Computed values

Experimentally, undoped TaKN2 (Pbca) has a band gap of 2.5 eV (powder, diffuse reflectance). At the RS-DDH level, neutral interstitial O in TaKN2 (space group I-42d) (supercell of 32 atoms) shows a calculated widest band gap in the vicinity of the Fermi level of 4.099 eV and a calculated energy of the lowest unoccupied state relative to the highest occupied state of 4.099 eV.

At the PET-OMat-S (machine-learned potential) level, neutral In on the Ga site (site 1 of 3) in AlGa3In4As8 (space group Pm) (32-atom host supercell, chemical potentials taken from the elemental phases) shows an energy of formation of 0.24 eV.

At the PET-MAD-S 1.6 (machine-learned potential) level, Ba8SbAs3H4 (space group I4mm) shows an average volume per atom of 29.7 A^3/atom.

At the HSE06 level, Al incorporated on the Co sublattice (site 2 of 4) in CuCo3 (space group P-6m2) (16.7% Al substitution) (remark: doubtful: the cells may be in different spin or electronic states, so their differences needn't come from the stated change) shows a near-Fermi-level density of states (DOS, window half-width ≈ 0.4 eV) of 0.300 states/eV per atom, a spin polarisation in the vicinity of the Fermi level of -20.53 %, a total spin moment per cell of 9.441 μB and a highest spin magnetic moment among all atomic sites of 2.182 μB.

At the r2SCAN-L level, Al2Mo3CrV6 (space group I4mm) shows a near-Fermi-level density of states (DOS, window half-width ≈ 0.4 eV) of 0.875 states/eV per atom.

At the r2SCAN level, Cd substituting for Al in Mn2CoAl (space group F-43m) (1 in 8) (remark: doubtful: the run may have ended in a false, metastable or unconverged electronic or spin state) shows a substitution energy E_sub of 1.89 eV.

At the WC level, the (001) MnTiSb surface (space group P4/nmm) (slab thickness = 18.1 Å) shows a vacuum work function of 3.64 eV.

According to HSE06, Nb4ScLu3Si4 (space group I4mm) has a near-Fermi-level density of states (DOS, window half-width ≈ 0.4 eV) of 0.629 states/eV per atom.

According to HSE06, Zr substituting for W (15-fold site) in W5Si3 (space group C2/c) (1 in 20) has a substitution energy E_sub of -1.40 eV.

According to HISS, Ga2Co2Sr (space group I4/mmm) (remark: doubtful: a missing or small moment may come from starting with too little spin, or none) has a near-Fermi-level density of states (DOS, window half-width ≈ 0.2 eV) of 0.262 states/eV per atom.

At the r2SCAN+SOC level, Mo2TaN3 (space group P-31m) shows a near-Fermi-level density of states (DOS, window half-width ≈ 0.4 eV) of 0.405 states/eV per atom.

According to PBEsol+DMFT, Ni4PtPd3Fe4Co4 (space group C2/m) has a largest screened d-shell local moment in the paramagnetic phase of 2.539 μB and a max. instantaneous d moment of 2.763 μB.

At the r2SCAN+D3(BJ) level, In incorporated on the Pt sublattice in 1T-PtSe2 (substitution level 1/9) shows a near-Fermi-level density of states (DOS, window half-width ≈ 0.4 eV) of 0.209 states/eV per atom.

At the PBEsol level, the (11-20) Sc3C surface (space group R-3m) (slab thickness = 6.5 Å) shows a vacuum work function of 3.04 eV.

According to optPBE-vdW, the (001) AlNi4 surface (space group Imma) (slab thickness = 11.9 Å) (remark: doubtful: it includes the strain energy of another functional's geometry) has a surface energy σ of 2.06 J/m^2.

At the r2SCAN level, Sr2ZrMnO6 (space group Fm-3m) (remark: not the ground state) shows a B_0 of 181 GPa.